Calculated properties

Formula & Space group & System & experiment & Functional & Remark & Result \\
\hline
Mg4TeSe3 & R3m & - & - & RPBE & - & cell volume per atom 30.2 Å^3/atom \\
W6C5 & C2/m & - & - & WC & - & formation energy per atom 0.05 eV per atom \\
LaCuGe & P63/mmc & - & - & DFT-PBEsol & doubtful & density of states within about 0.2 eV of the Fermi energy 0.268 states/eV per atom \\
NbWO4 & Pmn21 & applied [100]–[001] shear of +3% & - & DFT (r2SCAN) & - & calculated bandgap energy 0.00 eV \\
AlBNAs & P3m1 & - & - & SevenNet-0 (machine-learned potential) & - & C44 34.23 GPa; Poisson's ratio (Voigt–Reuss–Hill average) 0.345; vL (polycrystal) 7.027 km s⁻¹; vt (polycrystal) 3.414 km s⁻¹; Debye temperature from elastic wave velocities 490.7 K \\
bismuth tellurium chloride & - & two-dimensional (2D) nanosheet, uniaxially strained by +0.8% along a shortest lattice vector & - & PBE+D3 & - & energy relative to the unstrained structure 0.435 meV per atom; uniaxial stress (tension positive) 0.253 N/m \\
KCoO4 & I41/a & - & - & DFT-PBE & - & calculated bandgap energy 0.43 eV \\
B2 TiPt & Pm-3m & - & a = 3.192 Å (diffraction) & DFT-PBE & - & density 12.55 g/cm3; avg. NN distance rNN 2.753 angstrom; unit-cell parameter a 3.179 angstrom; mean Ti-site bond distance (CN = 8) 2.753 angstrom \\
germanium(II) selenide & - & two-dimensional (2D) nanosheet, in-plane strain: +0.75%, biaxial & - & DFT (LDA) & - & EA 4.57 eV \\
cristobalite-type BAsO4 & I-4 & - & - & DFT-PBEsol & - & C33 105.5 GPa; C44 48.16 GPa; Poisson's ratio (Voigt–Reuss–Hill average) 0.190; vL (polycrystal) 5.454 km s⁻¹; vt (polycrystal) 3.376 km s⁻¹; Debye temperature from elastic wave velocities 489.5 K \\
Cs2AuPI6 & P4/mmm & - & - & MACE-MPA-0 (machine-learned potential) & - & C44 6.27 GPa; Poisson's ratio (Voigt–Reuss–Hill average) 0.270; vL (polycrystal) 2.397 km s⁻¹; vt (polycrystal) 1.345 km s⁻¹; Debye temperature from elastic wave velocities 130.2 K \\
cubic K3Sb & Fm-3m & at 1 GPa & - & DFT (r2SCAN) & - & average electron effective mass 0.18 mₑ \\
HfSnSe4 & P2/m & under an applied pressure of 4 GPa & - & DFT (LDA) & - & calculated bandgap energy 0.00 eV \\
GePbCSn & P3m1 & - & - & PET-OMat-S (machine-learned potential) & - & C44 0.98 GPa \\
In4AlP4As & Imm2 & - & - & MACE-MPA-0 (machine-learned potential) & - & lowest zone-centre optic mode frequency (negative when imaginary) 52.98 cm⁻¹ \\
yttrium monoaluminate & R-3c & +0.5% (0001) biaxial strain & - & DFT-PBEsol & - & (0001) out-of-plane strain -0.254 % \\
Nb3AsP2 & Cm & - & - & LAK & - & density of states within about 0.4 eV of the Fermi energy 0.222 states/eV per atom \\
Ge5Si3 & P3m1 & -0.8% uniaxial strain along [11-20] & - & DFT-PBEsol & - & energy relative to the unstrained structure 0.640 meV per atom; uniaxial tensile stress (negative in compression) -1.155 GPa \\
LaGe2TaO8 & I-4m2 & - & - & DFT-PBEsol & - & formation energy per atom -2.32 eV per atom \\
CoNi3Si8 & Pm-3m & (001)-plane biaxial strain: +1.5%, cell clamped out of plane & - & DFT-PBEsol & doubtful & density of states within about 0.4 eV of the Fermi energy 0.189 states/eV per atom; energy relative to the unstrained structure 6.300 meV per atom \\
InGa5As6 & P3m1 & uniaxial ε_[0001] = -3%, ε⊥ = 0 & - & PBE+D3(BJ) & - & energy relative to the unstrained structure 9.638 meV per atom; uniaxial tensile stress (negative in compression) -4.453 GPa \\
ScAl3N4 & Pm-3m & under an applied pressure of 12 GPa & - & PW91 & without LO-TO splitting & highest Γ-point phonon frequency 743 cm⁻¹ \\
cubic perovskite SrNbO3 & Pm-3m & -2.25% biaxial strain in the (001) plane & unstrained SrNbO3 (Pnma): volume = 13.07 Å³/atom (diffraction) & DFT-PBE & - & cell volume per atom 12.9 Å^3/atom \\
Mg6WSeO12 & R-3 & - & - & PET-OMAD-S (machine-learned potential) & - & lowest zone-centre optic mode frequency (negative when imaginary) 129.9 cm⁻¹ \\
tetragonal perovskite barium metatitanate & - & - & volume = 12.86 Å³/atom (diffraction) & MACE-MPA-0 (machine-learned potential) & - & cell volume per atom 13.4 Å^3/atom \\
Na2CdSe2O6 & R-3m & - & - & DFT (LDA) & without LO-TO splitting & highest Γ-point phonon frequency 828 cm⁻¹ \\
FeCoPtRh & Pmmm & - & - & WC & - & magnetic moment 1.29 Bohr magnetons per atom \\
HfSSe & P3m1 & -0.5% biaxial strain in the (0001) plane & - & GW (G0W0@PBE) & - & calculated Eg^dir 2.338 eV \\
IrCoCu2Al4 & Cmm2 & - & - & MACE-MPA-0 (machine-learned potential) & - & lowest zone-centre optic mode frequency (negative when imaginary) 104.4 cm⁻¹ \\
TaNbC2 & P-6 & - & - & DFT-PBE & - & density of states within about 0.4 eV of the Fermi energy 0.539 states/eV per atom \\
CoNiGeSi & P21 & - & - & TPSS & - & density of states within about 0.2 eV of the Fermi energy 0.435 states/eV per atom \\
Sr3Ni2O5 & Immm & -1.2% (100) biaxial strain & - & PET-OMat-S (machine-learned potential) & - & energy relative to the unstrained structure 2.866 meV per atom; avg. in-plane stress (+ = tension) -2.731 GPa \\